* ZrPo [#194]: DFT-r2SCAN (remark: without LO-TO splitting) highest zone-center phonon 178 cm⁻¹
* K2MoOCl5 [I4mm]: HLE17 largest spin moment on one atom 0.983 μB
* Ni5Pt4Co2Fe2 [#8]: DFT-r2SCAN magnetic moment 1.18 μB per atom
* Ge2TeSe6 [#162]: rev-vdW-DF2 (remark: without LO-TO splitting) highest zone-center phonon 259 cm⁻¹
* Ba2HfO4 [I4/mmm]: BLYP formation energy -3.42 eV per atom
* Sn3Cu2In2 [#139], in the In2Au2Sn3 lattice: DFT-r2SCAN theoretical band gap 0.00 eV
* RhK3ClF5 [#8]: r²SCAN+SOC (remark: doubtful) electron effective mass 4.23 electron masses
* CuNiO6 [#148]: MACE-MPA-0 (machine-learned potential) lowest optical phonon at the zone centre (negative if imaginary) -118.4 cm⁻¹
* Bi2PdRuHf2 [#122]: HLE16 theoretical smallest direct gap 0.209 eV
* BiLaSrBaO6 [#8]: DFT-PBEsol onset of strong absorption (10 per μm) 2.743 eV, reflectance at 589 nm 18.03 %, refractive index at 589 nm 2.476, extinction coefficient at 589 nm 0.001, refractive index at 193 nm 2.707, extinction coefficient at 193 nm 1.659
* TaNb2WS8 [P-6m2]: r²SCAN+rVV10 lattice constant a 3.293 Å, lattice constant c 24.67 Å, density 5.786 g/cm³, mean distance to the nearest neighbour 2.456 Å
* Cd3ZnS3Te [P3m1], at 3 GPa: DFT-PBEsol volume 24.3 Å³ per atom
* HfRuGe [Ima2]: HSEsol (remark: doubtful: it includes the strain energy of another functional's geometry) energy relative to the P-62m structure -21.78 meV/atom
* SnPb2HgTe4 [#10]: r²SCAN+rVV10+SOC (remark: doubtful: it includes the strain energy of another functional's geometry) formation energy -0.27 eV per atom
* strontium fluorosilicate [#148]: DFT-HSE06 formation energy -3.67 eV per atom
* BiLu5Se4 [#71]: DFT-r2SCAN volume 23.6 Å³ per atom
* Zn5CdS4Te2 [#146]: DFT-PBEsol theoretical smallest direct gap 1.019 eV
* ZnAuIr2Ba4 [#187]: SevenNet-0 (machine-learned potential) volume 39.4 Å³ per atom
* chalcopyrite magnesium germanium phosphide, pressure: 3 GPa: DD-RSH-CAM theoretical smallest direct gap 2.000 eV; vs experiment: MgGeP2 (sphalerite, F-43m) at ambient pressure: band gap 2.0 eV
* NiLa2O4 [#139], +5.4% [100]/[001] shear strain: vdW-DF-cx (remark: not the ground state) density of states within about 0.2 eV of the Fermi level 0.238 states/eV per atom, spin polarisation near the Fermi level -19.71 %, largest spin moment on one atom 0.657 μB; vs experiment: unstrained NiLa2O4 (phase not stated): ordered moment 1.68 μB (for Ni, neutron diffraction)
* WCoBa2O6 [#225]: DFT-HSE06 magnetic moment 0.30 μB per atom; vs experiment: saturation moment per atom 0.21 μB (in a saturating field, 1.6 K, pulsed-field magnetization)
* Hg3PbS4 [#215]: DFT-r2SCAN bulk modulus 52 GPa
* rock-salt zirconium monosulfide: DFT-HSE06 mean Fermi velocity 9.427 10⁵ m/s, energy relative to the P4/nmm structure 119.8 meV/atom
* MoTaS2Se2, two-dimensional crystal, uniaxial strain of +2% parallel to the shortest primitive vector: DFT-PBEsol theoretical band gap 0.00 eV
* RhIrMnV [#47]: DFT (LDA) theoretical band gap 0.00 eV
* AuW2 [#12]: PET-OMat-S (machine-learned potential) bulk modulus 209 GPa
* PbSnFe [#46], FM: DFT-PBEsol magnetic moment 0.61 μB per atom
* AgPt5 [#123], under biaxial strain of -0.8% in the (100) plane: MACE-MPA-0 (machine-learned potential) energy relative to the unstrained cell 1.987 meV/atom, mean in-plane stress, positive in tension -2.482 GPa
* GaZn3Y3La [#166], ordered, space group R-3m, 50% unlike pairs: DFT-HSE06 (remark: doubtful: it includes the strain energy of another functional's geometry) formation energy -0.45 eV per atom
* WTi2ZrC4 [#12]: DFT-r2SCAN mean distance from the Ti site to its 6 nearest neighbours 2.194 Å
* AgAu3 [#25]: DFT-r2SCAN volume 17.5 Å³ per atom
* Mn8CdCaAs4 [#10]: DFT-r2SCAN (remark: doubtful: the cells may be in different spin or electronic states, so their differences needn't come from the stated change) density 5.657 g/cm³, mean distance to the nearest neighbour 2.637 Å, lattice constant a 7.622 Å, lattice constant b 4.387 Å, lattice constant c 8.248 Å, β of the conventional cell 108.4 °